How well do first-principles methods describe LiCdCrF6 (P-31c)?

Lattice constant a: calculated: PBE+U 5.193 Å | measured: 5.08 Å (powder X-ray diffraction); 5.086 Å (LiCaAlF6 type)
Lattice constant c: calculated: PBE+U 9.723 Å | measured: 9.495 Å (LiCaAlF6 type)